Computed values

formula, space group, functional, volume [Å³/atom], measured
Co2WCl7, "P2/c, no. 13", r2SCAN+U, 27.8, -
LuCuSbF, "P4/nmm, no. 129", DFT-r2SCAN, 17.3, -
Eu2H2(BH4)Br, "Pmm2, no. 25", DFT-r2SCAN, 12.7, -
Li5Cu10Al2Si3, "C2/m, no. 12", DFT-r2SCAN, 11.9, -
Li3CrH2O2, Cmmm, DFT-r2SCAN, 8.0, -
ScNi2Ge3, "I4/mmm, no. 139", DFT-r2SCAN, 15.5, -
SrRh3Si2, "Imma, no. 74", DFT-r2SCAN, 16.5, -
MnFe2O4, "R3m, no. 160", r2SCAN+U, 11.0, MnFe2O4 (Fd-3m): volume = 10.96 Å³/atom (diffraction)
ThMn2B2, "Fddd, no. 70", DFT-r2SCAN, 14.1, -
CsGaGeO4, "P63, no. 173", r2SCAN+rVV10, 17.2, -
SrAg2SiTe4, "I-42m, no. 121", HSEsol, 29.9, -
CsRbI2, "R-3m, no. 166", r2SCAN+rVV10, 52.5, -
TiPO3F3, P-1, r2SCAN+rVV10, 13.0, -
Na2O2, I-4m2, DFT-r2SCAN, 12.5, Na2O2 (P-62m): volume = 12.48 Å³/atom (diffraction)
KAlMo2O8, "P-3m1, no. 164", DFT-r2SCAN, 15.6, -
KGe2I5, "I4/mcm, no. 140", r2SCAN+rVV10, 36.5, -
Cs3Sc2Br9, R3m, r2SCAN+rVV10, 34.0, -
AgNi2O4, P-1, DFT-r2SCAN, 11.4, -
CoTeO4, "P21/c, no. 14", r2SCAN+rVV10, 11.0, -
beta-PtI2, "P21/c, no. 14", r2SCAN+rVV10, 32.4, -
MgClF, "P213, no. 198", DFT-r2SCAN, 14.6, -
SbBO3, "R3, no. 146", DFT-PBE, 34.2, -
Rb3CdF5, "P4/mmm, no. 123", DFT-r2SCAN, 20.6, -
PdTeCl, "Pmmn, no. 59", HSEsol, 26.6, -
BaMgBiI, "P-3m1, no. 164", r2SCAN+rVV10, 39.9, -
N2S3O2, "C2/c, no. 15", r2SCAN+D4, 17.4, -
CsLuCdS3, "R3m, no. 160", DFT-r2SCAN, 27.2, -
Zr3NiPd2, "Cmcm, no. 63", DFT-r2SCAN, 18.2, -
cubic perovskite AgCoF3, -, r2SCAN+U, 12.8, -
WICl2, "Amm2, no. 38", DFT-HSE06, 38.0, -
UPtAu4, F-43m, DFT-PBE, 19.3, -
CN2S2Cl2, "Pbcm, no. 57", r2SCAN+D4, 19.2, -